## ErSCl [Pmmn], ultrathin sheet, 1 monolayer
rVV10 results
net magnetic moment μ: 1.00 μB/atom

## SrMnIrP2 [I-4m2], (100) slab, 7.9 Å thick film
BLYP results
work function φ: 3.66 eV

## MnCoCdSi [P4mm], (110) surface, 5.8 Å film
DFT (LDA) results
work function φ: 4.74 eV

## IrAl3 [P42/mnm], (100) surface, 13.1 Å film
r2SCAN+D3(BJ) results
E_surf: 2.27 J m⁻²

## SnHf2MoS8 [C2/m], neutral S monovacancy (V_S) (next to 2 Hf and 1 Mo), 24-atom supercell, elemental reference states
DFT (r2SCAN) results
energy of formation: 1.87 eV

## WPt4 [I4/m], (110) slab, 4.4 Å thick film
hybrid DFT (HSE06) results
calculated band gap Eg: 0.00 eV

## TaNb14Sb [P4/mmm], neutral Nb vacancy (site 5 of 5), 32-atom cell, from the pure elements
PET-OMat-S (machine-learned potential) results
energy of formation: 2.65 eV

## ScNi8Au3 [R3m], neutral Au monovacancy (V_Au) (next to 1 Au, 12 Ni and 3 Sc), 36-site supercell
DFT-PBEsol results
D(E) averaged from about 0.4 eV below to about 0.4 eV above EF: 1.193 states/eV per atom

## Ba2BiNbO6 [C2/m], (010) surface, 9.0 Å film
DFT (r2SCAN) results
calculated minimum direct band gap: 0.969 eV
measured: Ba2BiNbO6 (double perovskite, R-3): smallest direct gap = 3.24 eV (film, UV-vis transmission and reflection)

## A15 Mo3Sn [Pm-3n], Ga substituting for Sn, 1 in 8
HISS results
D(E) averaged from about 0.4 eV below to about 0.4 eV above EF: 0.425 states/eV per atom

## BaMg2Au [Cmcm], (001) surface, 4.2 Å film
r2SCAN+SOC results
remark: doubtful: it includes the strain energy of another functional's geometry
E_surf: 0.70 J m⁻²

## Zn2Ge2TeSe [Pm]
hybrid DFT (HSE06) results
calculated band gap Eg: 0.00 eV

## AuCu4 [I4/mmm]
r2SCAN+D4 results
calculated band gap Eg: 0.00 eV

## ZrTi2N3 [P-3m1], Pb substituting for Zr, 1 in 8
mBEEF results
remark: doubtful: it includes the strain energy of another functional's geometry
energy of substitution: 7.66 eV

## Ge2N2O [Cm]
DFT (LDA) results
calculated largest eigenvalue gap in the neighborhood of the Fermi level: 2.859 eV
calculated E_gap (HOMO-LUMO): 2.859 eV

## TbNiSb2 [P4/nmm], (100) surface, 6.4 Å film
DFT-PBEsol results
net magnetic moment μ: 1.48 μB/atom

## Mg4ZnS3Se2 [Cm]
DFT (LDA) results
remark: doubtful
hole effective mass (harmonic mean over directions): 0.526 m0

## LaPdCd [P31m], neutral Cd monovacancy (V_Cd), 27-site supercell
r2SCAN+SOC results
D(E) averaged from about 0.4 eV below to about 0.4 eV above EF: 0.699 states/eV per atom

## TiW4 [I4/m], (110) slab, 19.9 Å thick film
EAM (force field) results
E_surf: 3.17 J m⁻²

## V2Fe3Pt3 [C222]
SCAN+rVV10 results
remark: doubtful
D(E) averaged from about 0.4 eV below to about 0.4 eV above EF: 0.617 states/eV per atom
spin polarization near the Fermi level: -43.79 %
maximum spin magnetic moment on a single atom: 2.927 μB

## Li2ScMnSe4 [P2/m], neutral Mn vacancy, 32-atom cell
DFT (r2SCAN) results
D(E) averaged from about 0.4 eV below to about 0.4 eV above EF: 0.220 states/eV per atom
spin polarization near the Fermi level: 46.82 %
total spin magnetic moment of the cell: 9.057 μB
maximum spin magnetic moment on a single atom: 3.690 μB

## La2NSeF [C2/m], (110) slab, 7.6 Å thick film
PET-MAD-S 1.6 (machine-learned potential) results
remark: doubtful: the cells may differ in a second way, such as a distortion that only some of them made, so their differences needn't come from the stated change
E_surf: 1.13 J m⁻²

## Mg2VI6 [P-31m], ultrathin sheet, 1 monolayer
rVV10 results
calculated band gap Eg: 1.62 eV

## Bi2SbTe [R-3m], (11-20) slab, 9.2 Å thick film
DFT (r2SCAN) results
work function φ: 4.24 eV